[DFT (r2SCAN)] Ti2Bi (I4/mmm), at 6 GPa: lattice parameter a = 4.008 Å, c-axis length = 14.36 Å, density = 8.775 g/cm3, average nearest-neighbor distance ⟨d_NN⟩ = 2.822 Å, minimum distance from Ti to its nearest neighbors = 2.817 Å, longest Ti bond length in the first coordination shell = 3.025 Å
[MACE-MPA-0 (machine-learned potential)] Fe1 O6 Sb2 Sr1 (R3): cell volume per atom = 16 Å3/atom
[DFT-LDA] C4 Ti3 W3 (P3m1) (remark: doubtful: it includes the strain energy of another functional's geometry): enthalpy of formation = -0.2 eV atom⁻¹
[DFT (PBEsol)] Ag2 F7 Zn2 (C2/m): VRH shear modulus G = 7.88 GPa, Hill-averaged Young's modulus = 21.26 GPa, ν (Hill average) = 0.348, longitudinal sound velocity v_l (polycrystalline) = 2.712 km s⁻¹, aggregate shear-wave velocity V_S = 1.308 km s⁻¹, Debye temperature from elastic wave velocities = 174.8 K
[MVS] As1 Se1 (Cmc2_1), at p = 4.5 GPa: electronic density of states near the Fermi level (within about 0.4 eV) = 0.272 states/eV per atom
[DFT (PBEsol)] Co1 O6 Ru1 Sr1 (P-31m): net magnetization = 0.2 μB/atom
[PBEsol+DMFT] PtNi2Te3Se3 (R3): largest lasting magnetic moment of any d shell in the paramagnetic regime = 0.088 Bohr magnetons, largest instantaneous d-shell magnetic moment = 1.044 Bohr magnetons, quasiparticle mass enhancement 1/Z = 1.131
[PBEsol+DMFT] Ca1 Cs2 Mn2 Te4 (C2/m), +0.8% (010) biaxial strain: largest lasting magnetic moment of any d shell in the paramagnetic regime = 4.795 Bohr magnetons, largest instantaneous d-shell magnetic moment = 4.817 Bohr magnetons
[DFT (r2SCAN)] Ti2Ag3 (P4/nmm): enthalpy of formation = 0.0 eV atom⁻¹
[DFT (r2SCAN)] Al2 Cu1 In1 O4 (P-6m2) (remark: doubtful: the gap is so narrow that the bands may be crossed or inverted): theoretical smallest valence-to-conduction band gap at the same k-point = 0.051 eV
[SCAN+rVV10] Ca1 Nb1 Ru3 Ta1 (I4/mmm) (remark: doubtful: it includes the strain energy of another functional's geometry): enthalpy of formation = -0.3 eV atom⁻¹
[DFT (PBEsol)] Cd1 K2 P2 Rb2 (R-3m): m_h* (harmonic average over directions) = 1.897 m0, VRH shear modulus G = 7.88 GPa, Hill-averaged Young's modulus = 20.35 GPa, elastic stiffness c11 = 28.56 GPa, elastic stiffness c12 = 11.19 GPa
[HISS] As1 F5 Fr2 O1 (I4mm), under uniaxial strain of -1.6% in the [110] direction: theoretical smallest valence-to-conduction band gap at the same k-point = 6.207 eV, m_h* (harmonic average over directions) = 2.577 m0
[rVV10] C30H32N2O2 (P-1) (remark: doubtful: two programs disagree under rVV10): cell volume per atom = 8 Å3/atom; vs measured: volume 9.14 Å³/atom (293 K, diffraction)
[PBEsol+DMFT] Nb (Pm-3n): largest lasting magnetic moment of any d shell in the paramagnetic regime = 0.192 Bohr magnetons, largest instantaneous d-shell magnetic moment = 1.762 Bohr magnetons, quasiparticle mass enhancement 1/Z = 1.131
[hybrid DFT (HSE06)] Be1 Ge1 Pb2 Te4 (Cmmm): theoretical smallest valence-to-conduction band gap at the same k-point = 0.731 eV
[DFT (PBEsol)] Ca1 Hf1 O3 (R-3): lattice parameter a = 5.513 Å, c-axis length = 15.13 Å, density = 6.667 g/cm3, average nearest-neighbor distance ⟨d_NN⟩ = 2.087 Å
[mBEEF] SrGaTaO5 (C2/c): enthalpy of formation = -2.9 eV atom⁻¹
[r2SCAN-L] Ag2 Ce1 N2 (P-3m1), -2.4% (0001) biaxial strain: electronic density of states near the Fermi level (within about 0.2 eV) = 0.291 states/eV per atom, E(ε) − E(0) = 10.42 meV atom⁻¹, mean in-plane stress σ_∥ (positive = tensile) = -4.329 GPa
[hybrid DFT (HSE06)] Rb2Al2Se3S (P1): theoretical smallest valence-to-conduction band gap at the same k-point = 3.764 eV
[rev-vdW-DF2] Cd1 F1 O2 Sb1 (P2_1/m), +2% strain along the [010] axis, no transverse cell relaxation: conduction-band effective mass = 1.16 m0
[hybrid DFT (HSE06)] K1 Na1 Rb1 Sb1 (P-3m1): theoretical E_g = 0.9 eV
[hybrid DFT (HSE06)] Ba1 Bi1 O3 (Pm-3m), at p = 8 GPa: theoretical E_g = 0.0 eV
[DFT (r2SCAN)] In3 Ir1 O6 (R-3): cell volume per atom = 13 Å3/atom
[mBEEF] ordered Ta0.25Nb0.75Fe2 (R3m), ISPIN = 1 (remark: doubtful: it includes the strain energy of another functional's geometry): E − E_FM (reference started ferromagnetic) = 293.9 meV per Fe atom
[DFT (r2SCAN)] Pd4CuAu (C2/m): theoretical E_g = 0.0 eV
[DFT (PBEsol)] Mg2 O6 Sb1 Sc1 (R3): minimum optical phonon frequency ω_min at the Γ point (imaginary modes negative) = 215.9 cm-1, direction-averaged optical dielectric constant = 3.975, orientationally averaged refractive index in the long-wavelength limit = 1.994, Δn (n_e − n_o) = -0.014
[r2SCAN+D3(BJ)] Ca2 Hg1 O3 (Immm): cell volume per atom = 14 Å3/atom
[DFT-LDA] PbHg2SeTe2 (P3m1) (remark: doubtful: the gap is so narrow that the bands may be crossed or inverted): theoretical smallest valence-to-conduction band gap at the same k-point = 0.383 eV
[DFT (PBEsol)] Bi1 Li1 O6 Sc2 (R3): conduction-band effective mass = 0.72 m0
[DFT (r2SCAN)] LuTaS4 (P2/c): E_onset (α = 10 μm⁻¹) = 1.913 eV, reflectance R at λ = 589 nm = 37.32 %, index of refraction n for 589 nm light = 3.945, Im(ñ) at 589 nm = 0.850, index of refraction n for 193 nm light = 2.204, Im(ñ) at 193 nm = 1.873
[DFT (r2SCAN)] Po1 Y1 (Fm-3m) (remark: without LO-TO splitting): highest Γ-point phonon frequency = 147 cm-1